SCAN run on ScBi2FeO6 (space group R3), +1.5% uniaxial strain along [0001] (remark: not the ground state) finished: highest spin moment of any atom = 4.100 μ_B
HSEsol run on PbRu2SnO6 (space group P4/mmm, tetragonal) (remark: doubtful) finished: highest spin moment of any atom = 1.071 μ_B
PBE+U run on Pb5TiV4O15 (space group Cmm2, orthorhombic) finished: highest spin moment of any atom = 1.040 μ_B
PBE+U run on cobalt blue (CoAl2O4) finished: highest spin moment of any atom = 2.721 μ_B [measured: ordered moment 1.9 μB (spinel, for Co, collinear, along [001])]
HSE06 run on Cu2CoSnSe4 (space group C2, monoclinic), +3% (001) biaxial strain finished: highest spin moment of any atom = 2.515 μ_B
r²SCAN run on K2CuF4 (space group I4/mmm, tetragonal) (remark: not the ground state) finished: highest spin moment of any atom = 0.736 μ_B
PBE+U run on LuEu4Hg24 (space group I-43m, cubic) finished: highest spin moment of any atom = 6.760 μ_B
HSE06+D3(BJ)-ATM run on VSiO4 (space group I41md, tetragonal) finished: highest spin moment of any atom = 0.797 μ_B
PBE+U run on Cu2NiInF7 (space group Imma, orthorhombic) finished: highest spin moment of any atom = 1.840 μ_B
PBE run on Mo3Fe2B (space group P4132) finished: highest spin moment of any atom = 2.200 μ_B
r²SCAN run on stranskiite (CuZn2As2O8) finished: highest spin moment of any atom = 0.667 μ_B
r²SCAN run on monoclinic MnSb2S4 (space group C2/m), +1.5% biaxial strain in the (001) plane finished: highest spin moment of any atom = 4.404 μ_B
HSE06 run on ScVBr6 (space group P-31m, trigonal), at the lattice parameters of ScVCl6 finished: highest spin moment of any atom = 1.857 μ_B
PBE run on K2Mn2O3 (space group P21/c, monoclinic), -0.75% (100) biaxial strain finished: highest spin moment of any atom = 4.339 μ_B, energy difference ΔE with respect to the unstrained lattice = 0.629 meV per atom, mean in-plane normal stress in the tension-positive convention = -0.741 GPa
PBE run on alpha-TeVO4, under uniaxial strain of +3% in the [100] direction finished: highest spin moment of any atom = 0.992 μ_B, energy difference ΔE with respect to the unstrained lattice = 2.734 meV per atom, uniaxial stress σ (positive in tension) = 2.453 GPa
PBE+U run on KMnCu2F7 (space group C2/m, monoclinic) finished: highest spin moment of any atom = 4.420 μ_B
MS2 run on CoZrH3 (space group Cmcm, orthorhombic), magnetic ordering: ferromagnetic (remark: doubtful) finished: highest spin moment of any atom = 1.220 μ_B
LDA run on CdCl2-type CoCl2 (space group R-3m, rhombohedral), -1.5% (0001) biaxial strain finished: highest spin moment of any atom = 2.399 μ_B [measured: unstrained CoCl2 (R-3m): ordered moment 3.15 μB (for Co, 4.2 K)]
PBE+U run on Co3Nb2O8 (space group C2/c, monoclinic) finished: highest spin moment of any atom = 2.670 μ_B
PBE0 run on Mn2P2O7 (space group C2/m), started as C2/m finished: highest spin moment of any atom = 4.595 μ_B
PBEsol run on TaVO4 (space group P-421m, tetragonal), at the lattice parameters of TaNbO4 (remark: doubtful) finished: highest spin moment of any atom = 1.725 μ_B
r²SCAN run on La2NiO4 (space group Fmmm, orthorhombic), +4.5% shear, axes [001] and [110] finished: highest spin moment of any atom = 1.497 μ_B, energy difference ΔE with respect to the unstrained lattice = 6.205 meV per atom, shear stress σ_s = 3.309 GPa [measured: unstrained La2NiO4 (P42/ncm): ordered moment 1.7 μB (for Ni, roughly)]
PBE run on NiCO3 (space group R-3c, rhombohedral), magnetic ordering: ferromagnetic finished: highest spin moment of any atom = 1.642 μ_B [measured: NiCO3 (R-3c): ordered moment 1.9 μB (for Ni, at 4.5 K, by neutron diffraction, on a powder)]
r²SCAN run on MnTiCl6, sheet finished: highest spin moment of any atom = 4.444 μ_B